Calculated properties

At the SCAN level, hcp ruthenium (P63/mmc, No. 194) shows an atomic volume of 13.4 A^3/atom. Experimentally, Ru (P63/mmc) has a volume of 13.55 Å³/atom (diffraction).
According to PBEsol, CuMoO4 (Cmcm) has an atomic volume of 12.7 A^3/atom. When CuMoO4 (P-1) is measured, the volume is 12.68 Å³/atom (diffraction).
At the PET-OMAD-S (machine-learned potential) level, Ag2NiAu (P4/mmm) (at 4.5 GPa) shows an atomic volume of 14.6 A^3/atom.
According to MACE-MPA-0 (machine-learned potential), Ca3LuNP2 (Immm) has an atomic volume of 21.8 A^3/atom.
According to r²SCAN, NbAl6 (C2/m) has an atomic volume of 16.3 A^3/atom.
According to r²SCAN+rVV10, carbonyl sulfide (COS) (R3m, No. 160) (under 1.5 GPa) has an atomic volume of 17.6 A^3/atom.
At the rev-vdW-DF2 level, W2CrSe4Te2 (P3m1) (at 2 GPa) shows an atomic volume of 21.3 A^3/atom.
At the MACE-MPA-0 (machine-learned potential) level, Ga6AlN3As4 (Imm2) shows an atomic volume of 17.9 A^3/atom.